Simulation summary

monoclinic ordered Zr0.5Ti0.5O2 (Pc), using the HfZrO4 cell parameters | DFT-r2SCAN (remark: without LO-TO splitting) | highest Γ-point phonon frequency: 733 cm⁻¹ [experimental value: unstrained Zr0.5Ti0.5O2 (zirconium titanate, Zr/Ti disordered, Pbcn): highest zone-centre phonon 790 cm⁻¹ (powder, Raman spectroscopy)]
orthorhombic CoMo3 (Immm), +0.5% uniaxial strain parallel to [001] | DFT-r2SCAN (remark: without LO-TO splitting) | highest Γ-point phonon frequency: 255 cm⁻¹
rhombohedral HgHfI6 (R-3) | DFT (LDA) (remark: without LO-TO splitting) | highest Γ-point phonon frequency: 156 cm⁻¹
monoclinic InAl2GaBAs5 (Cm), under biaxial strain of +1% in the (001) plane | MACE-MPA-0 (machine-learned potential) (remark: without LO-TO splitting) | highest Γ-point phonon frequency: 434 cm⁻¹
spinel magnesium orthogermanate, uniaxial strain ∥ [001]: +3%, transverse dimensions constant | vdW-DF2 (remark: without LO-TO splitting) | highest Γ-point phonon frequency: 652 cm⁻¹ [experimental value: unstrained Mg2GeO4 (Fd-3m): highest zone-centre phonon 777 cm⁻¹ (powder, Raman)]
ScZn2SbO6 (R3) | r2SCAN+D3(BJ)-ATM (remark: without LO-TO splitting) | highest Γ-point phonon frequency: 726 cm⁻¹
hexagonal Ti2Te (P63/mmc) | HISS+SOC (remark: without LO-TO splitting) | highest Γ-point phonon frequency: 347 cm⁻¹
rhombohedral SrMgPdZn (R3m) | MACE-MPA-0 (machine-learned potential) (remark: without LO-TO splitting) | highest Γ-point phonon frequency: 264 cm⁻¹
full-Heusler Co2FeAl, -1.5% uniaxial strain parallel to [111] | EAM (force field) (remark: without LO-TO splitting) | highest Γ-point phonon frequency: 354 cm⁻¹
La2CdCu (P4/mmm) | DFT-HSE06 (remark: without LO-TO splitting) | highest Γ-point phonon frequency: 110 cm⁻¹
tetragonal CaZn4Se5 (I-4m2) | PET-MAD-S 1.6 (machine-learned potential) (remark: without LO-TO splitting) | highest Γ-point phonon frequency: 291 cm⁻¹
monoclinic Be2Zn2TeSe3 (Pm), under biaxial strain of +2% in the (100) plane | DFT-PBEsol (remark: without LO-TO splitting) | highest Γ-point phonon frequency: 488 cm⁻¹
rhombohedral Cu2Si (R-3m) | DFT-HSE06 (remark: without LO-TO splitting) | highest Γ-point phonon frequency: 342 cm⁻¹
tetragonal RuZn2 (P4/mmm) | vdW-DF3-opt1 (remark: without LO-TO splitting) | highest Γ-point phonon frequency: 284 cm⁻¹
Cu3N (Pm-3m) | DFT-r2SCAN (remark: without LO-TO splitting) | highest Γ-point phonon frequency: 668 cm⁻¹ [experimental value: Cu3N (cubic anti-ReO3, Pm-3m): highest zone-centre phonon 629.1 cm⁻¹ (film, FTIR reflectivity and transmissivity)]
tetragonal AgCuAl2Te4 (I-4) | DFT-r2SCAN (remark: without LO-TO splitting) | highest Γ-point phonon frequency: 320 cm⁻¹